MgSO4 (Pnma): calculated and measured properties

Volume. Calculations give 11.37 Å³/atom with DFT (PBEsol), 11.36 Å³/atom with r2SCAN meta-GGA, 11.52 Å³/atom with HSE06 hybrid DFT, 11.72 Å³/atom with MACE-MPA-0 (machine-learned potential), 11.19 Å³/atom with r²SCAN+rVV10 and 11.5 Å³/atom with PBE0. Experiment gives 11.30 Å³/atom (4 K, diffraction).

Highest zone-center phonon (calculated without LO-TO splitting). Calculations give 1259 cm⁻¹ with r2SCAN meta-GGA. Measurements give 1256 cm⁻¹ (powder, Raman spectroscopy).

Formation energy. Calculations give -2.029 eV/atom with HSE06 hybrid DFT, -2.076 eV/atom with DFT (PBEsol), -2.126 eV/atom with MACE-MPA-0 (machine-learned potential), -2.12 eV/atom with the RPA on formation and cohesion (on r²SCAN's orbitals), -2.117 eV/atom with r2SCAN meta-GGA, -2.035 eV/atom with PBE0 and -2.167 eV/atom with r²SCAN+rVV10. In the lab it is -1290 kJ/mol, or -2.22 eV/atom (formation enthalpy, powder, 298.15 K, HCl solution calorimetry by Ko and Daut) and -1285 kJ/mol, or -2.219 eV/atom (formation enthalpy, powder, 298.15 K, HCl solution calorimetry).